First-principles data

HgZnSnSe2S2 [C2]; GLLB-SC; computed E_g (direct) 1.836 eV
ordered Mo0.75W0.25Se2 [Imm2, orthorhombic], under biaxial strain of +2.4% in the (010) plane; PBE+D3(BJ); computed energy gap 0.72 eV
Ba2CsAsCl2 [P-6m2, hexagonal]; vdW-DF-C09; computed energy gap 1.06 eV
hcp Cu [P63/mmc], started as P-3m1; DFT (LDA) (remark: doubtful: it includes the strain energy of another functional's geometry); energy relative to hcp 0.070 meV/atom
AuTlAsCl [P3m1], at 2 GPa; DFT-r2SCAN (remark: doubtful); average Fermi velocity 3.334 10⁵ m/s
NbTaKNaO6 [R3, rhombohedral]; PBE0; computed energy gap 4.40 eV
tetragonal rutile tin(IV) oxide, initial structure: Imma; DFT-r2SCAN; atomic volume 12.1 Å³ per atom [lab value: volume 11.91 Å³/atom (diffraction)]
ordered Si0.5Ge0.5 [P-6m2, hexagonal], ε = +1.6% along [11-20], all other strain components zero; HSEsol; computed energy gap 0.49 eV [lab value: Si0.5Ge0.5 (alloy, amorphous): optical gap 1.43 eV (film, hydrogenated a-Si,Ge:H, about 50 at.% Ge, magnetron sputtered, Tauc plot)]